{"compound": "Rb2Li2Cd2SeS3", "space_group": "C2", "method": "optB88-vdW", "remark": "doubtful: it includes the strain energy of another functional's geometry", "energy of mixing from RbLiCdS2 and RbLiCdSe2 in the I-4m2 structure [meV/atom]": 3.027}
{"compound": "monoclinic SrSbS₂Cl", "space_group": "C2/m", "method": "DFT-r2SCAN", "density [g/cm³]": 3.514, "mean distance to the nearest neighbour [Å]": 2.661, "lattice constant a [Å]": 14.07, "lattice constant b [Å]": 4.062, "lattice constant c [Å]": 10.22, "β of the conventional cell [°]": 90.44}
{"compound": "monoclinic NaGaAs", "space_group": "C2/m", "system": "(001) in-plane biaxial strain of -2%", "method": "BEEF-vdW", "volume [Å³/atom]": 23.8}
{"compound": "hexagonal YNbN₂", "space_group": "P6₃/mmc", "system": "(0001) in-plane biaxial strain of +3%", "method": "PET-OMAD-S (machine-learned potential)", "lowest optical phonon at the zone centre (negative if imaginary) [cm⁻¹]": 114.8}
{"compound": "trigonal Hg₂Mg₄SeTe₅", "space_group": "P3m1", "system": "uniaxially strained by +1.6% along [112̄0], zero transverse strain", "method": "GW (G₀W₀@r²SCAN)", "calculated band gap [eV]": 0.74}
{"compound": "rhombohedral In₅Ga₂AsSb₆", "space_group": "R3m", "method": "DFT-r2SCAN", "volume [Å³/atom]": 32.4}
{"compound": "trigonal AgCuAl₄", "space_group": "P3m1", "method": "EAM (force field)", "volume [Å³/atom]": 16.0}
{"compound": "In2CS", "space_group": "P-4m2", "method": "DFT-PBEsol", "lowest optical phonon at the zone centre (negative if imaginary) [cm⁻¹]": 97.47, "mean lattice thermal conductivity at 300 K [W/(m K)]": 29.86, "lattice thermal conductivity across the c axis at 300 K [W/(m K)]": 32.87, "lattice thermal conductivity along the c axis at 300 K [W/(m K)]": 23.85, "mean lattice thermal conductivity at 300 K with a single isotope of each element [W/(m K)]": 30.08}
{"compound": "tetragonal ScTi₂Ga₄", "space_group": "I4/mmm", "method": "AM05", "remark": "doubtful: the average over energy may be far from the value at the Fermi level itself, and can even change the other way", "density of states within about 0.2 eV of the Fermi level [states/eV per atom]": 0.779}
{"compound": "Cu", "space_group": "Fm-3m", "method": "DFT-r2SCAN", "lattice constant a [Å]": 3.576, "density [g/cm³]": 9.231, "mean distance to the nearest neighbour [Å]": 2.529, "shortest distance from Cu to its first shell of neighbours [Å]": 2.529, "longest distance from Cu to its first shell of neighbours [Å]": 2.529, "experimental value": "a = 3.61 Å (fcc, 298 K), density 8.94 g/cm³ (ccp, 293 K)"}
{"compound": "trigonal HfTaSi₂C₄", "space_group": "P3m1", "method": "DFT-r2SCAN", "density of states within about 0.2 eV of the Fermi level [states/eV per atom]": 0.362}
{"compound": "rhombohedral BaSbO₃", "space_group": "R3", "method": "DFT-r2SCAN", "lowest optical phonon at the zone centre (negative if imaginary) [cm⁻¹]": -98.86}
{"compound": "trigonal Rb₂KCl₃", "space_group": "P3̄m1", "method": "HLE16", "mean electronic relative permittivity": 1.926, "long-wavelength refractive index (mean over directions)": 1.388, "birefringence (extraordinary less ordinary index)": 0.001}
{"compound": "trigonal Ge₂NiF₆", "space_group": "P3̄", "method": "r²SCAN+rVV10", "remark": "doubtful", "lowest optical phonon at the zone centre (negative if imaginary) [cm⁻¹]": 56.27}
{"compound": "cubic ScGa₃", "space_group": "Fm3̄m", "method": "DFT (LDA)", "volume [Å³/atom]": 17.3, "experimental value": "ScGa3 (Pm-3m): volume 17.17 Å³/atom (diffraction)"}
{"compound": "tetragonal VNbCN", "space_group": "I4₁md", "method": "DFT-r2SCAN", "formation energy [eV/atom]": -0.87}
{"compound": "cubic K₂HfNbO₆", "space_group": "Fm3̄m", "method": "SCAN", "formation energy [eV/atom]": -2.78}
{"compound": "orthorhombic CuGeO₃", "system": "under biaxial strain of +1% in the (001) plane, other dimensions fixed", "method": "r²SCAN+D3(BJ)", "remark": "not the ground state", "largest spin moment on one atom [μB]": 0.713, "energy relative to the unstrained cell [meV/atom]": 1.627, "mean in-plane stress, positive in tension [GPa]": 2.178}
{"compound": "trigonal Hf₂TiTe₆", "space_group": "P3̄m1", "method": "vdW-DF3-opt1", "density of states within about 0.2 eV of the Fermi level [states/eV per atom]": 0.398}
{"compound": "TlScCdF6", "space_group": "P312", "method": "DFT (LDA)", "remark": "doubtful: it relaxed to a cell whose proportions differ from the given one's by over 8%", "calculated smallest direct gap [eV]": 3.856}
{"compound": "monoclinic MnZnP₂O₇", "space_group": "C2", "method": "HISS", "mean electron effective mass [m_e]": 0.47}
{"compound": "tetragonal Ta₂CO", "space_group": "P4/mmm", "method": "rev-vdW-DF2", "density of states within about 0.2 eV of the Fermi level [states/eV per atom]": 0.491, "mean Fermi velocity [10⁵ m/s]": 6.213}
{"compound": "tetragonal Al₂AsSb", "space_group": "P4̄m2", "system": "(001) in-plane biaxial strain of +2.4%", "method": "DFT-r2SCAN", "strain normal to the (001) plane [%]": -2.313}
{"compound": "cubic Fr₂AgGaF₆", "space_group": "Fm3̄m", "system": "(111) in-plane biaxial strain of -1.5%", "method": "HSE03", "volume [Å³/atom]": 17.9}